{"formula": "FeTaS₄", "sg": "Cmmm, #65", "xc": "PBE", "cell volume per atom [Å³/atom]": 18.2}
{"formula": "ZrNbN₂", "sg": "Amm2, #38", "xc": "PBEsol", "cell volume per atom [Å³/atom]": 11.0}
{"formula": "CaMnN₂", "sg": "P6₃/mmc, #194", "case": "(112̄0)-plane biaxial strain: +1%", "xc": "PBE", "cell volume per atom [Å³/atom]": 11.1}
{"formula": "cubic perovskite cesium lead fluoride", "xc": "r2SCAN+D3(BJ)", "cell volume per atom [Å³/atom]": 21.9, "experiment": "volume 21.77 Å³/atom (diffraction)"}
{"formula": "ScPb₂TaO₆", "sg": "Pmm2, #25", "case": "(001)-plane biaxial strain: -0.5%", "xc": "MACE-MPA-0 (machine-learned potential)", "cell volume per atom [Å³/atom]": 14.2}
{"formula": "Mo3P", "sg": "I-42m", "case": "-3.6% biaxial strain in the (001) plane", "xc": "r²SCAN", "cell volume per atom [Å³/atom]": 14.0, "experiment": "unstrained Mo3P (I-42m): volume 14.46 Å³/atom (173 K, diffraction)"}
{"formula": "Mg₆S₅Se", "sg": "P3m1, #156", "xc": "PET-MAD-S 1.6 (machine-learned potential)", "cell volume per atom [Å³/atom]": 23.3}
{"formula": "InAlO₃", "sg": "R3c, #161", "case": "(112̄0)-plane biaxial strain: +0.5%", "xc": "MACE-MPA-0+D3(BJ) (machine-learned potential)", "cell volume per atom [Å³/atom]": 10.4}
{"formula": "ordered Ga₀.₅Al₁.₅O₃", "sg": "R3̄, #148", "xc": "SevenNet-l3i5 (machine-learned potential)", "cell volume per atom [Å³/atom]": 9.6}
{"formula": "SnSiO4", "sg": "Ima2", "xc": "MACE-MPA-0 (machine-learned potential)", "cell volume per atom [Å³/atom]": 24.0}
{"formula": "Ca2ZnO2Cl2", "sg": "I4/mmm", "case": "at 5 GPa", "xc": "PET-OMAD-S (machine-learned potential)", "cell volume per atom [Å³/atom]": 15.0}
{"formula": "GaB₃N₂P₂", "sg": "P3m1, #156", "xc": "PBEsol", "cell volume per atom [Å³/atom]": 10.1}
{"formula": "D019 V₃Sn", "sg": "P6₃/mmc, #194", "xc": "PBEsol", "cell volume per atom [Å³/atom]": 15.1, "experiment": "volume 15.99 Å³/atom (diffraction)"}
{"formula": "HfCu₅", "sg": "F4̄3m, #216", "case": "10 GPa", "xc": "PET-OMat-S (machine-learned potential)", "cell volume per atom [Å³/atom]": 12.5}
{"formula": "TiSi2O6", "sg": "C222", "case": "at 4 GPa", "xc": "SevenNet-0+D3(BJ) (machine-learned potential)", "cell volume per atom [Å³/atom]": 15.2}
{"formula": "ordered Sn₀.₁Ge₀.₇Si₀.₂", "sg": "R3m, #160", "case": "(0001)-plane biaxial strain: +2%", "xc": "PET-MAD-S 1.6 (machine-learned potential)", "cell volume per atom [Å³/atom]": 24.2}
{"formula": "ordered Ta₀.₁₂₅Nb₀.₈₇₅N", "sg": "Pmm2, #25", "case": "+1.5% [010] uniaxial strain", "xc": "CHGNet 0.3.0 (machine-learned potential)", "cell volume per atom [Å³/atom]": 10.9}
{"formula": "Al3AsSb2", "sg": "Imm2", "xc": "PET-MAD-S 1.6 (machine-learned potential)", "cell volume per atom [Å³/atom]": 27.2}
{"formula": "In₂AlBP₄", "sg": "Cm, #8", "xc": "r²SCAN", "cell volume per atom [Å³/atom]": 20.5}
{"formula": "MnVAs₂Br₂", "sg": "Pm, #6", "xc": "SevenNet-0 (machine-learned potential)", "remark": "doubtful: it relaxed to a cell whose proportions differ from the given one's by over 8%", "cell volume per atom [Å³/atom]": 20.5}
{"formula": "TiTaRu₂", "sg": "Fm3̄m, #225", "case": "12 GPa", "xc": "SevenNet-0 (machine-learned potential)", "cell volume per atom [Å³/atom]": 14.7}
{"formula": "FeSi-type cobalt monosilicide", "case": "(001)-plane biaxial strain: -2%", "xc": "GFN1-xTB (tight binding)", "cell volume per atom [Å³/atom]": 11.2}
{"formula": "Bi₅SbSe₂Te₇", "sg": "P3m1, #156", "xc": "r2SCAN+rVV10", "cell volume per atom [Å³/atom]": 33.2}
{"formula": "ordered Hf₀.₅Zr₀.₅N", "sg": "P4/mmm, #123", "case": "-1% [110] uniaxial strain", "xc": "PBE", "cell volume per atom [Å³/atom]": 11.8}
{"formula": "PtPd2NiSi4", "sg": "Pm", "case": "+2% biaxial strain in the (001) plane", "xc": "LDA", "cell volume per atom [Å³/atom]": 14.0}
{"formula": "WC-type molybdenum phosphide", "case": "(0001)-plane biaxial strain: -1.6%", "xc": "PET-MAD-S 1.6 (machine-learned potential)", "cell volume per atom [Å³/atom]": 14.1, "experiment": "unstrained MoP (P-6m2): volume 14.35 Å³/atom (diffraction)"}
{"formula": "ZrHfGe2", "sg": "Immm", "xc": "PET-OMat-S (machine-learned potential)", "cell volume per atom [Å³/atom]": 19.2}
{"formula": "Ru₂Ni₂Cu", "sg": "C2/m, #12", "case": "(100)-plane biaxial strain: -1.6%", "xc": "MACE-MPA-0 (machine-learned potential)", "cell volume per atom [Å³/atom]": 12.3}
{"formula": "V₂WMoS₈", "sg": "P6̄m2, #187", "xc": "LDA", "remark": "doubtful", "cell volume per atom [Å³/atom]": 16.3}
{"formula": "Fe₃Ni₂", "sg": "P4/mmm, #123", "case": "(001)-plane biaxial strain: +2%", "xc": "PET-OMat-S (machine-learned potential)", "cell volume per atom [Å³/atom]": 11.5}
{"formula": "MnP-type NiSi", "sg": "Pnma", "case": "+1.2% biaxial strain in the (001) plane", "xc": "LDA", "cell volume per atom [Å³/atom]": 11.6, "experiment": "unstrained NiSi (Pnma): volume 12.09 Å³/atom (diffraction)"}
{"formula": "GaAs", "sg": "P63/mmc", "case": "at 8 GPa", "xc": "SevenNet-l3i5 (machine-learned potential)", "cell volume per atom [Å³/atom]": 18.0, "experiment": "GaAs (F-43m) at ambient pressure: volume 22.59 Å³/atom (diffraction)"}